DFT results

Calculations on Zr3O (R-3c, No. 167) with DFT (r2SCAN) yield a volume of 18 Å³ per atom. When it is measured, the volume is 17.83 Å³/atom (diffraction).